* tetragonal ZnSnO2 [P4mm, #99]: PBE+D3(BJ) volume 17 Å³ per atom
* Cu2ZnZrS4 [I-42m]: LDA volume 19 Å³ per atom
* rhombohedral K3Cu3As2 [R-3m, #166], (0001) plane strained biaxially by +3%: PBE volume 26 Å³ per atom
* rhombohedral magnesium aluminum oxide [R3m, #160]: MACE-MPA-0 (machine-learned potential) volume 10 Å³ per atom [observed: MgAl2O4 (Fd-3m): volume 9.45 Å³/atom (diffraction)]
* cubic Al4SbAs3 [P-43m, #215], (001) plane strained biaxially by +1.5%: MACE-MPA-0+D3(BJ) (machine-learned potential) volume 24 Å³ per atom
* low quartz (silicon dioxide), (0001) plane strained biaxially by +1.5%: PBEsol volume 13 Å³ per atom [observed: unstrained SiO2 (P3121): volume 12.58 Å³/atom (diffraction)]
* rhombohedral LiBiSbCl [R3m, #160], under 1 GPa pressure: PBE+D3(BJ) volume 30 Å³ per atom
* rhombohedral Sn6Ge3Si [R3m, #160], (0001) plane strained biaxially by +1.6%: GFN1-xTB (tight binding) volume 30 Å³ per atom
* orthorhombic Cd2SnZnO4 [Pmm2, #25], under uniaxial strain of -1% in the [001] direction: LDA volume 15 Å³ per atom
* C15 HfNi2 [Fd-3m]: r²SCAN volume 13 Å³ per atom [observed: volume 13.72 Å³/atom (diffraction)]
* orthorhombic Fe3CoNi8 [Pmmm, #47], (100) plane strained biaxially by -0.75%: PBEsol volume 11 Å³ per atom
* ZrO2 [Pca21]: PBE volume 12 Å³ per atom [observed: volume 11.28 Å³/atom (diffraction)]
* Al [Fm-3m]: PBEsol volume 16 Å³ per atom [observed: volume 16.60 Å³/atom (diffraction)]
* rhombohedral Si5C4Ge [R3m, #160], under 7.5 GPa pressure: PBE volume 12 Å³ per atom
* L12 FePt3 [Pm-3m, #221]: LDA (remark: not the ground state) volume 14 Å³ per atom [observed: volume 14.42 Å³/atom (diffraction)]
* monoclinic IrCoSi2 [P21, #4]: PBE volume 12 Å³ per atom
* trigonal GaTaCGe [P3m1, #156]: PBE volume 17 Å³ per atom
* rhombohedral Hf3Ti2N5 [R-3m, #166], (0001) plane strained biaxially by -2.4%: MACE-MPA-0 (machine-learned potential) volume 11 Å³ per atom
* rhombohedral AgGaOTe [R3m, #160]: LDA volume 18 Å³ per atom
* monoclinic Rh11PdNi2B6 [Cm, #8]: PBE volume 12 Å³ per atom
* monoclinic Li4HfCO6 [C2, #5], under 16 GPa pressure: PBEsol volume 9 Å³ per atom
* tetragonal CoGe3 [P42/mnm, #136]: PBE volume 17 Å³ per atom
* Al7As3Sb4 [Cm]: PBEsol volume 26 Å³ per atom
* SrPbZr2O6 [I-42m]: PBEsol volume 14 Å³ per atom